How well do first-principles methods describe Hf3Si2 (P4/mbm)?

Lattice constant a. Calculations give 6.994 Å with vdW-DF-cx, 6.988 Å with r2SCAN+rVV10, 7.03 Å with PBE, 6.991 Å with r2SCAN+D4, 7.008 Å with optB86b-vdW, 6.992 Å with r2SCAN0, 7.02 Å with optB88-vdW, 6.993 Å with r2SCANh, 6.976 Å with PBEsol, 6.924 Å with LDA, 6.999 Å with r²SCAN, 7.006 Å with PBE0, 6.979 Å with AM05 and 6.981 Å with HSE06. Experiment gives 7 Å (U3Si2 type), 6.982 Å (powder, Debye-Scherrer X-ray diffraction) and 6.988 Å (X-ray diffraction).

Lattice constant c. Calculations give 3.597 Å with AM05, 3.742 Å with vdW-DF2, 3.663 Å with PBE, 3.643 Å with r2SCAN+rVV10, 3.678 Å with PBE0, 3.568 Å with LDA, 3.733 Å with BLYP, 3.649 Å with r2SCAN+D4, 3.615 Å with vdW-DF-cx, 3.666 Å with HSE06, 3.659 Å with r²SCAN, 3.606 Å with PBEsol, 3.651 Å with HSEsol and 3.613 Å with HSE06+D3. Experiment gives 3.671 Å (U3Si2 type), 3.66 Å (powder, Debye-Scherrer X-ray diffraction) and 3.675 Å (X-ray diffraction).

Density. Calculations give 11.19 g/cm³ with PBEsol, 11.04 g/cm³ with r2SCAN+rVV10, 10.96 g/cm³ with r²SCAN, 11.01 g/cm³ with optB86b-vdW, 10.84 g/cm³ with PBE and 11.16 g/cm³ with revTPSS. In the lab it is 10.92 g/cm³ (U3Si2 type).